DFT results

| Formula | Symmetry | Case | Functional | Volume [A^3/atom] | lab value |
|---|---|---|---|---|---|
| ordered Si0.125Ge0.875 | P3m1, No. 156 | -1.5% [0001] uniaxial strain | PET-OMAD-S (machine-learned potential) | 22.2 | - |
| Ti2SiGe | P-6m2 | +2% biaxial strain in the (11-20) plane | LDA | 16.6 | - |
| A15 Nb3Sn | Pm-3n, No. 223 | - | r2SCAN | 18.6 | volume 18.64 Å³/atom (diffraction) |
| O2Si | Pna2_1, No. 33 | biaxial ε∥ = -1.5%, (001) plane | PET-MAD-S 1.6 (machine-learned potential) | 14.3 | unstrained O2Si (P3221): volume 12.56 Å³/atom (diffraction) |